compound & space group & system & method & remark & result & observed \\
\hline
Ni1 P1 S1(010) surface & P2$_{1}$/c & 10.9 Å film & PBEsol & - & computed VBM–CBM gap 0.00 eV & - \\
Cr1 O8 Rb1 S2 & P-3 & substitutional P on the O site (PO) (4-fold site), 1 in 24 & r2SCAN & - & a-axis length 4.831 Å; c lattice constant 8.833 Å; d$_{avg}$ (doped site to nearest atom) 2.031 Å; change in average atomic volume 6.847 % & - \\
As1 Fe2 P1 Y1 & Fmm2 & - & PBEsol & - & volume 14.3 Å3/atom & - \\
In1 Sb1 Se1 & Pm & - & PET-OMAD-S+D3(BJ) (machine-learned potential) & without LO-TO splitting & highest Γ-point phonon frequency 212 cm-1 & - \\
Mo1 Si1 V1(10-10) surface & P-62m & 11.5 Å film & LDA & - & workfunction 4.96 eV & - \\
S2 Ti1 & P4$_{2}$/mnm & - & PBEsol+DMFT & - & maximum long-time d-shell magnetic moment in the paramagnetic phase 0.030 Bohr magnetons; maximum instantaneous local moment of a d shell 1.462 Bohr magnetons & - \\
Cr3Ge & Pm-3n & Sn substituting for Ge, 1 in 8 & vdW-DF-cx & - & mean density of states in a window of roughly ±0.4 eV centred on E$_{F}$ 0.790 states/eV per atom & - \\
spinel ZnGa$_{2}$O$_{4}$ & - & substitutional Ti on the Zn site (TiZn), 25% Ti & MS0 & doubtful: the moment doesn't fit the electron count, so bands are partly filled on this k-mesh & net magnetic moment of the simulation cell (spin only) 1.708 Bohr magnetons; maximum local spin moment 1.487 Bohr magnetons & - \\
Br4 Ca1 Li2 & C2/m & substitutional Te on the Br site (TeBr) (3-fold site), 1 in 20 & r²SCAN0 & doubtful & computed widest band gap in the vicinity of the Fermi level 2.804 eV & - \\
Ca2 O7 Ta2 & C2/m & substitutional Hf on the Ta site (HfTa), 1 in 6 & r2SCAN & - & computed widest band gap in the vicinity of the Fermi level 4.947 eV; computed occupied-unoccupied gap 0.153 eV & - \\
Mg4 Mn1 N8 Ta3 & R-3m & neutral Mn antisite on the Ta site (MnTa), 32-atom cell, from the pure elements & PBEsol & - & formation enthalpy 2.03 eV & - \\
In4 Mg1 Mn1 Se8 & R3m & substitutional P on the Se site (PSe) (next to 4 In), 1 in 16 & r2SCAN & not the ground state & a-axis length 7.993 Å; c lattice constant 19.41 Å; mean distance between the dopant and its 4 nearest neighbours 2.584 Å; change in average atomic volume -1.137 % & - \\
Mg3 Pt7 & - & (100) surface slab, about 14 Å thick ({110} on the underlying cubic axes), with In for the outermost Mg & HSE06 & - & computed VBM–CBM gap 0.00 eV & - \\
Ga9 Y1 Zr2 & P4/mmm & neutral C interstitial defect (C$_{i}$), 24-atom cell, from the pure elements & HSE06 & doubtful: it includes the strain energy of another functional's geometry & formation enthalpy 2.04 eV & - \\
Ag3 P1 Se4 & Pmn2$_{1}$ & substitutional Al on the Ag site (AlAg) (site 2 of 2), 1 in 12 & r2SCAN & - & computed widest band gap in the vicinity of the Fermi level 0.678 eV; computed occupied-unoccupied gap 0.678 eV & - \\
Mo1 Si1 Ti1(001) surface & Pnma & 12.0 Å film & PET-OMAD-S (machine-learned potential) & - & surface formation energy 2.55 J/m² & - \\
ordered Mg$_{2}$In$_{2.5}$Ga$_{0.5}$ & P-1 & - & PBEsol & - & θ$_{D}$ from the mean sound velocity 187.8 K & - \\
chalcopyrite AgGaS$_{2}$ & I-42d & substitutional Ru on the Ga site (RuGa), 1 in 10 & GW (G0W0@r²SCAN) & doubtful & computed widest band gap in the vicinity of the Fermi level 0.547 eV; computed occupied-unoccupied gap 0.547 eV & undoped AgGaS2 (I-42d): band gap = 2.65 eV \\
Al3 N1 P2 & P6$_{3}$mc & neutral Al antisite on the P site (AlP) (site 1 of 2), 48-atom cell, from the pure elements & r2SCAN & doubtful & formation enthalpy 4.14 eV & - \\
Ca1 Ge1 Sr1(100) surface & P4/nmm & 17.1 Å film & LAK & doubtful: it includes the strain energy of another functional's geometry & surface formation energy 0.68 J/m² & - \\
Cu1 Ge4 La2 Pt1(010) surface & Amm2 & 8.7 Å film & N12 & doubtful: it includes the strain energy of another functional's geometry & surface formation energy 1.20 J/m² & - \\
C1 Cs1 F3 O1 & P2$_{1}$/c & - & r²SCAN+D4 & - & computed widest band gap in the vicinity of the Fermi level 6.989 eV; computed occupied-unoccupied gap 6.989 eV & - \\
ordered CdHgSi$_{0.5}$Ge$_{0.5}$Se$_{4}$ & C2 & - & HSE06 & - & computed VBM–CBM gap 1.81 eV & - \\
ordered In$_{0.375}$Ga$_{0.125}$Al$_{0.5}$Sb$_{0.875}$As$_{0.125}$ & Pm & - & PBEsol & - & mixing energy relative to In$_{3}$GaAl$_{4}$Sb$_{8}$ and In$_{3}$GaAl$_{4}$As$_{8}$ in the Pm structure 5.285 meV/atom & - \\